DFT results

PET-OMat-S (machine-learned potential) run on hexagonal WC [P-6m2, No. 187] finished: volume = 10.6 Å³/atom; vs observed: volume = 10.32 Å³/atom (diffraction)
revPBE+D3(BJ) run on antiperovskite Ca3PbO [Pm-3m] finished: volume = 22.1 Å³/atom; vs observed: volume = 22.77 Å³/atom (diffraction)
PBE run on CdPb2S3 [P-3m1, No. 164] finished: volume = 24.9 Å³/atom
PBE run on Zn4SSeTe2 [Pm, No. 6] finished: volume = 25.6 Å³/atom
r2SCAN run on PbAg2GeO4 [P-3m1, No. 164], pressure: 4 GPa finished: volume = 14.6 Å³/atom
GFN1-xTB (tight binding) run on rock salt PbSe [Fm-3m, No. 225], +2% equibiaxial strain in (111) finished: volume = 26.3 Å³/atom; vs observed: unstrained PbSe (Fm-3m): volume = 28.67 Å³/atom (298 K, diffraction)
MACE-MPA-0 (machine-learned potential) run on NbZrHf2N4 [Pmm2, No. 25] finished: volume = 11.7 Å³/atom
PBEsol run on Ga2CuAgSe4 [I-4, No. 82] finished: volume = 23.1 Å³/atom
PBEsol run on ZrHf3N4 [C2/m, No. 12], under uniaxial strain of +3% in the [010] direction finished: volume = 11.6 Å³/atom
SevenNet-l3i5 (machine-learned potential) run on magnetite (Fe3O4) [Fd-3m], +1% uniaxial strain along [001] finished: volume = 11.2 Å³/atom; vs observed: unstrained Fe3O4 (Fd-3m): volume = 10.58 Å³/atom (293 K, diffraction)
MACE-MPA-0+D3(BJ) (machine-learned potential) run on Ti2SrBaO6 [P4/mmm, No. 123] finished: volume = 12.4 Å³/atom
SevenNet-0 (machine-learned potential) run on C54-TiSi2, under uniaxial strain of +0.75% in the [010] direction finished: volume = 14.3 Å³/atom; vs observed: unstrained TiSi2 (Fddd): volume = 14.14 Å³/atom (diffraction)
vdW-DF run on Zn2Hg2Se3Te [Pm, No. 6] finished: volume = 30.7 Å³/atom
PET-MAD-S 1.6 (machine-learned potential) run on TaN [P63/mmc, No. 194] finished: volume = 10.7 Å³/atom; vs observed: volume = 9.89 Å³/atom (diffraction)
MACE-MPA-0 (machine-learned potential) run on anatase (TiO2), optimized from the anatase prototype finished: volume = 11.8 Å³/atom; vs observed: volume = 11.36 Å³/atom (diffraction)
RPBE run on CdAg2Sc [Fm-3m, No. 225] finished: volume = 20.1 Å³/atom
PET-MAD-S 1.6 (machine-learned potential) run on CuGaPCl [R3m], +3% uniaxial strain along [0001] finished: volume = 20.6 Å³/atom
r2SCAN run on WSnO5 [Pmn21, No. 31], -4.5% equibiaxial strain in (010) finished: volume = 13.1 Å³/atom
GFN1-xTB (tight binding) run on CoRu7 [Amm2, No. 38], under uniaxial strain of +0.5% in the [001] direction finished: volume = 13.6 Å³/atom
PET-MAD-S 1.6 (machine-learned potential) run on Ni2Co2As3P [Pmm2, No. 25], pressure: 20 GPa finished: volume = 12.0 Å³/atom
PBE run on TiGe2 [P6/mmm, No. 191] finished: volume = 16.8 Å³/atom; vs observed: TiGe2 (Fddd): volume = 15.97 Å³/atom (diffraction)
PBEsol run on PbH2 [P41212, No. 92] finished: volume = 15.9 Å³/atom
PBEsol run on InB4P5 [Cm, No. 8] finished: volume = 13.6 Å³/atom
GFN1-xTB (tight binding) run on Ge3SnC4 [P3m1, No. 156] finished: volume = 15.7 Å³/atom